Simulation summary

the Σ33 [1-10](225) symmetric tilt boundary in RuAl (CsCl structure) was studied in r2SCAN meta-GGA (remark: not checked against measurements; a lower structure may exist), where its W<sub>sep</sub> (work of separation) equals 4.36 J m-2. Within LAK on r2SCAN geometries, an O atom (bonded to 1 Ga and 2 Zn; to 1 In, 1 Ga and 2 Zn without the defect; 3.24 Å from the defect) at an O vacancy holding two H (charge +2; as one H on metal and a hydroxyl; the missing O was bonded to 3 In and 1 Zn; nearest metals In at 1.8 Å, Zn at 2.0 Å, In at 2.4 Å, In at 2.6 Å and Ga at 3.5 Å) in amorphous InGaZnO<sub>4</sub> (remark: such values missed their lab check; a learned potential made the glass; includes a lasting rearrangement of the glass) is found to have an electric quadrupole coupling constant C_Q of the O-17 nucleus of 3.40 MHz. Within DFT (PBEsol), the band of the O-H stretch of OH bonded to two Al and Hf (one mode per cell) at the reacting site after the step O-H* + Hf(OMe)4 → O-Hf(OMe)3* + MeOH on hydroxylated (0001) surface of α-Al<sub>2</sub>O<sub>3</sub> at a bridging OH coverage of 15.3 nm⁻² (in-plane cell area of 1.4 nm²) (remark: not checked against measurements; the product may have lower forms) is found to have an out-of-plane IR intensity per cell of 1.7 km/mol. the reaction Ti(CH3CH(CH3)O)3* → Ti(CH3CH(CH3)O)2* + CH3CH(CH3)O* on Al-terminated γ-TiAl(110) was studied in harmonic transition-state theory on optB88-vdW//rev-vdW-DF2 (remark: the same calculation in rev-vdW-DF2 missed its lab check on barriers; the program warned about an electronic state), where its log10 k<sub>f</sub>(200 °C) in s⁻¹ equals 2.7, its log10 k<sub>f</sub>(300 °C) in s⁻¹ equals 4.3, its log10 k<sub>f</sub>(400 °C) in s⁻¹ equals 5.5 and its log10 of the reverse rate constant in s⁻¹ at 300 °C, per site at unit coverages equals 8.8. Within ωB97M-V//r2SCAN+rVV10, the reaction O-Co(C5H5)* + H2O → O-Co(OH)* + CpH (co-reactant's ligand exchange; following O-H* + CoCp2 → O-Co(C5H5)* + CpH; the grafted Co is bonded to one O and one OH of the surface) on α-cristobalite SiO<sub>2</sub>(101) surface with a single-silanol density of 4.9 nm⁻² (A = 1.63 nm² per surface cell) (remark: not checked against measurements; its electronic state is in doubt; the reference surface isn't in its lowest form; the reference surface relaxed to a lower form) is found to have a binding energy before reaction (negative if bound) of -0.57 eV. NHNH* on the N-terminated ε-TaN(10-11) surface was studied in r2SCAN+rVV10//rev-vdW-DF2 (remark: the same calculation in rev-vdW-DF2 missed its lab check on binding energies), where its ΔG<sub>ads</sub> (harmonic approximation, 200 °C, 10 Pa) equals -3.59 eV, its ΔG<sub>ads</sub> (harmonic approximation, 300 °C, 10 Pa) equals -3.32 eV and its ΔG<sub>ads</sub> (harmonic approximation, 400 °C, 10 Pa) equals -3.05 eV. Within r2SCAN+rVV10, a free-standing (-111) slab of monoclinic (P21/c) HfO<sub>2</sub> with 5 cation layers (each surface carrying 1 added HCl per 44 Å²) (remark: not checked against measurements) is found to have a Δd_1,2/d<sub>bulk</sub> (cation layers counted from the surface, average of both surfaces) of -0.5 % and a Δd_2,3/d<sub>bulk</sub> (cation layers counted from the surface, average of both surfaces) of 0.0 %. Within rev-vdW-DF2, the band of the rock of SiH3 bonded to Si (mixed with the motion of the slab's own bonds; 2 modes per cell) at the reacting site after the step SiH4(g) → SiH3* + H* (at the two atoms of one dimer (bare Si and bare Si)) on clean Si0.25Ge0.75(001)-2×1 (in-plane cell area of 2.5 nm²) (remark: the product may have lower forms) is found to have an intensity-weighted mean harmonic frequency of 495 cm-1. gaseous TaEtCl⁻ (triplet, anion of: chloro(ethyl)tantalum) was studied in B2GP-PLYP-D3(BJ)//ωB97X-D3(BJ) (remark: the singlet is spin-contaminated, so the true gap is probably about twice this; a ground state's spin is unsure), where its E(singlet) − E(triplet) equals 0.10 eV. Within LAK + Boltzmann transport with a constant relaxation time, Y<sub>3</sub>Cu<sub>4</sub>Sn<sub>4</sub> (space group Immm) (structure optimized with r2SCAN, axes chosen so that c > b > a) (remark: the same calculation in r2SCAN missed its lab check on Hall coefficients for a constant mean free path; so anisotropic that a polycrystal's value can lie far from the mean) is found to have a normal Hall coefficient at 295 K (low field along a, negative for n-type conduction) of 5.90 ×10⁻¹⁰ m³/C, a 295 K ordinary Hall coeff. (low field, B along b, − for electrons, + for holes) of 1.14 ×10⁻¹⁰ m³/C, a low-field ordinary Hall coefficient R<sub>H</sub> at 295 K for B ∥ c of 12.8 ×10⁻¹⁰ m³/C and an ordinary ⟨R<sub>H</sub>⟩ (295 K, B → 0, orientation average) of 6.62 ×10⁻¹⁰ m³/C. Within r2SCAN meta-GGA, an O atom (bonded to 2 In and 2 Zn; 3.40 Å from the defect) at interstitial H (charge -1; as a hydroxyl; nearest metals Ga at 2.3 Å, Zn at 2.5 Å, Zn at 2.5 Å, Zn at 2.5 Å and Ga at 2.6 Å) in amorphous In-Ga-Zn oxide (In:Ga:Zn = 4:2:3) (remark: not checked against measurements; a learned potential made the glass; it may ionize in a larger cell; metals trap two of the electrons, and in HSE06 such forms are almost never as stable as charge +1; without the cell's charged background, about 0.2 eV higher per unit of positive charge; with the core hole its sign may differ) is found to have an O 1s binding energy shift without final-state effects, relative to the O average in the defect-free film of -0.04 eV and a defect-induced initial-state shift in the O 1s binding energy of the same atom of -0.08 eV. atomic Si adsorbed on Si-terminated Mo3Si(110) was studied in rev-vdW-DF2 (remark: this method missed its lab check), where its formation energy with SiH<sub>4</sub>(g) and H<sub>2</sub>(g) as reference states equals -0.57 eV. A Ga atom (neighbours O at 1.90, 1.92, 1.94 and 2.07 Å; nearest metal Ga at 2.84 Å; 1.86 Å from the defect) with the most spin in its sphere at an O vacancy (charge +1; the missing O was bonded to 3 In and 1 Ga; nearest metals Ga at 1.9 Å, In at 2.3 Å, In at 2.6 Å, In at 2.6 Å and Ga at 3.2 Å) in amorphous In-Ga-Zn oxide (In:Ga:Zn = 1:4:1) was studied in LAK on r2SCAN geometries (remark: a learned potential made the glass; this form is never the stable one in HSE06), where its integrated s spin density within the atom's PAW sphere equals 0.074 electrons, its p-orbital spin population in the atom's PAW sphere equals 0.059 electrons and its n<sub>d</sub>↑ − n<sub>d</sub>↓ in the atom's PAW sphere equals 0.007 electrons. Within DD-r2SCAN, a Hg<sub>Si</sub> center in zinc-blende Si<sub>0.5</sub>Ge<sub>0.5</sub> (atomically ordered alloy, net magnetization 3 μB/cell (q = +1), 2 μB/cell (q = 0)) (remark: the spin is unsure; such values missed their lab check) is found to have an emission bandwidth at 0 K for electron capture by a center of charge +1 of 0.06 eV. the first intermediate in the H3PO4-assisted hydrolysis of the Si-N bond of the silicon nitride cluster model Si(NH2)3-NHSi(OH)3 in aqueous solution (3 further explicit waters, etchant at 1 mol/L, associative path; at this point: adduct) was studied in B3LYP-D4/C-PCM, where its d(Si–N) for the bond to the leaving group equals 1.734 Å, its new Si–O bond length equals 1.802 Å and its angle subtended at the central atom by the added group and the leaving group equals 89 °. Within scalar-relativistic Hartree-Fock, a free pair of neutral lithium and germanium atoms (lowest electronic state found, relative to the separated-atom limit) (remark: not checked against measurements) is found to have a two-body interaction energy at 0.7 Å separation of 81.12 eV, a two-body interaction energy at 0.8 Å separation of 50.47 eV, a two-body interaction energy at 0.9 Å separation of 32.86 eV, a two-body interaction energy at 1 Å separation of 22.33 eV, a two-body interaction energy at 1.1 Å separation of 15.73 eV and a two-body interaction energy at 1.2 Å separation of 11.37 eV. Within rev-vdW-DF2, the sublimation Ga2(C7H13N2)2(Me)4(s) → Ga2(C7H13N2)2(Me)4(g) (C7H13N2 has SMILES CC(C)[N-]C1=NCCC1) (hypothetical molecular crystal isostructural with its aluminum counterpart, space group P21/c, 2 formula units per primitive cell) (remark: this method missed its lab check on differences between like compounds; probably too high, as the crystal has no thermal expansion or disorder) is found to have a sublimation entropy ΔS<sub>sub</sub> at 298 K and 1 bar of 252 J/(mol K). Within RPBE//rev-vdW-DF2, Zn(C<sub>2</sub>H<sub>5</sub>)(acac)(a) → Zn(C<sub>2</sub>H<sub>5</sub>)(a) + acac(a) on copper(111) (acac: acetylacetonate) is found to have an energy of the activated complex relative to the reactant in the gas phase of 0.82 eV. charge-compensated Ga/Sc co-doped polar orthorhombic Hf<sub>0.5</sub>Zr<sub>0.5</sub>O<sub>2</sub> (Pca2_1) with Ga on 6.25% and Sc on 6.25% of cation sites and vacancies on 3.12% of O sites (no applied stress, one SQS realization with cell contents Hf<sub>14</sub>Zr<sub>14</sub>Ga<sub>2</sub>Sc<sub>2</sub>O<sub>62</sub>) was studied in HSE06 hybrid DFT (remark: not checked against measurements; the polar phase is strongly distorted; a more distorted form of the stress-free polar phase is lower), where its cell parameter a equals 5.255 Å, its b equals 5.043 Å and its c-axis length equals 5.072 Å. the reaction CH3CN* → CH2CN* + H* on Al/Co-terminated CoAl(110) was studied in rev-vdW-DF2, where its r(C···H) of the scissile bond in the transition structure equals 1.57 Å, its TS imaginary mode frequency with a frozen slab (absolute value) equals 929 cm-1, its Bader charge on the adsorbate in the transition state (net) equals -1.41 e and its zero-point energy correction to the forward activation energy equals -0.17 eV. Within ωB97X-D3(BJ), gaseous C2HF⁻ (doublet, anion of: fluoroacetylene) (remark: the ion is at best metastable) is found to have a net charge on the CH group from Hirshfeld population analysis of -0.48 e, a Hirshfeld charge on the C atom not bonded to H of -0.32 e, a q<sub>Hirshfeld</sub>(F) of -0.20 e, a Hirshfeld N<sub>α</sub> − N<sub>β</sub> for the CH group of 0.43, a Hirshfeld spin population on the C atom not bonded to H of 0.47 and a Hirshfeld spin population on the F atom of 0.10. Within PBEsol + Boltzmann transport with a constant relaxation time, LiZrSe<sub>2</sub> (space group P-3m1) (r²SCAN geometry) (remark: the same calculation in r2SCAN missed its lab check on Hall coefficients for a constant mean free path; the lattice has imaginary phonons at 295 K in one or more functionals; so anisotropic that a polycrystal's value can lie far from the mean) is found to have a normal Hall coefficient at 295 K (low field along a, negative for n-type conduction) of 0.243 ×10⁻¹⁰ m³/C, a low-field ordinary Hall coefficient R<sub>H</sub> at 295 K for B ∥ c of -2.66 ×10⁻¹⁰ m³/C and an ordinary ⟨R<sub>H</sub>⟩ (295 K, B → 0, orientation average) of -0.724 ×10⁻¹⁰ m³/C. Within r2SCAN-D4/SMD//B3LYP-D4 with no outer waters, the reaction [In(H<sub>2</sub>O)<sub>6</sub>]³⁺ + C<sub>2</sub>O<sub>4</sub>²⁻ ⇌ [In(C<sub>2</sub>O<sub>4</sub>)(H<sub>2</sub>O)<sub>4</sub>]⁺ + 2 H<sub>2</sub>O in aqueous solution (ligand, in any protonation state: oxalate) (remark: the same calculation in ωB97M-V/SMD missed its lab check; the method's mean absolute error on like measurements is 8.8 log units) is found to have a log stability constant (log₁₀ K) at 25 °C of 20.5. The undissociated 60° dislocation in SiC (space group F-43m) (Burgers vector 1/2⟨110⟩, line along ⟨110⟩, glide plane (111), core structure: Si core: glide set, with a 5/7 ring and its core atoms paired along the line; C core: glide set, with a 5/7 ring and a single period, dipole array with cores 15 Å apart) was studied in HSE06 on r2SCAN geometries (remark: not checked against measurements), where its mean line energy of the C and Si cores, including core and elastic contributions equals 2.442 eV/Å. A C atom (bonded to O and Ru) of intact adsorbed tricarbonyl(2,3-dimethylbutadiene)ruthenium on Mo(110) slab with a p(2×1) array of O adatoms in threefold-coordinated hollows (½ monolayer) (surface coverage 0.89 nm⁻²) was studied in RPBE ΔSCF on r2SCAN+rVV10 geometries (remark: not checked against measurements; at best metastable, as a reacted form is lower), where its C 1s core-level shift (work function of the adsorbate-free surface added) with respect to C bound to O and Ru in gaseous Ru(dmbd)(CO)<sub>3</sub> equals -1.46 eV. Within RPBE, YAuPb (space group F-43m) is found to have a unit-cell edge length a of 6.917 Å. Experimentally, YAuPb (F-43m) has a = 6.729 Å (quoted from the structure study of Marazza et al.). Within a collision-limit estimate on CCSD(T)//PBE0-D3(BJ) with Lindemann falloff, the gas-phase reaction AlI → Al + I (remark: not checked against measurements) is found to have a log10 of the upper limit to the rate constant in s⁻¹ at 300 °C in 100 Pa of N<sub>2</sub> of -24.9. An O atom (bonded to 3 In and 1 Zn; 3.02 Å from the defect) at interstitial H (charge -1; as a hydroxyl; nearest metals Zn at 2.4 Å, In at 2.6 Å, In at 2.7 Å, In at 2.7 Å and In at 2.8 Å) in amorphous phase of In-Ga-Zn-O with 5:1:3 cation stoichiometry was studied in r2SCAN meta-GGA (remark: not checked against measurements; a learned potential made the glass; it may ionize in a larger cell; metals trap two of the electrons, and in HSE06 such forms are almost never as stable as charge +1; without the cell's charged background, about 0.2 eV higher per unit of positive charge; with the core hole its sign may differ), where its O 1s binding energy shift without final-state effects, relative to the O average in the defect-free film equals -0.31 eV and its defect-induced initial-state shift in the O 1s binding energy of the same atom equals -0.21 eV. Within PBEsol ΔSCF on r2SCAN+rVV10 geometries, a C atom (in CH3; bonded to 3 H, and to 3 Ru of the surface) of reacted AlMe3 (split into C2H6Al (on O and Ru) and CH3 (on Ru)) on O(2×2)/Ru(0001) surface with hcp-site O at 1/4 ML coverage (surface coverage 0.99 nm⁻²) (remark: its lab check passed, but had no case like this; other products may be lower) is found to have a C 1s BE (vs. E<sub>F</sub>, one-point calibration to experiment) of 284.00 eV. Within B3LYP-D4/C-PCM, the first transition state for Si-N bond cleavage in the silicon nitride cluster model Si(OH)<sub>3</sub>-N(SiH<sub>3</sub>)<sub>2</sub> by NH<sub>3</sub> in water (3 further explicit waters, etchant at 1 mol/L, associative path; at this point: Si-N forms) is found to have a d(Si–N) for the bond to the leaving group of 1.924 Å, a modulus of the imaginary frequency ω<sub>i</sub> of 99 cm-1, an incipient Si–N bond length of 2.721 Å and a forming bond–leaving group bond angle of 173 °. bilayer WSSe with the S–S interface (Se–W–S/S–W–Se) and AbA BcB stacking (registry given bottom first, anions in caps, applied E<sub>z</sub> = D/ε0 with z pointing up, frozen ions, vacuum potential offset is upper side minus lower side, applied ramp subtracted) was studied in r2SCAN+rVV10 (remark: not checked against measurements), where its step in electrostatic potential at an applied E-field of 2 V nm⁻¹ equals 2065.9 mV. m-phase Hf<sub>0.5</sub>Zr<sub>0.5</sub>O<sub>2</sub> (P21/c) with a cerium content of 6.25% of all cations (coherent with the (111) plane of the polar phase at +1% biaxial strain, in its own most stable orientation, one SQS supercell (Hf<sub>15</sub>Zr<sub>15</sub>Ce<sub>2</sub>O<sub>64</sub>)) was studied in r2SCAN+rVV10, where its O effective coordination number equals 3.3 and its average length of bonds to O equals 2.132 Å.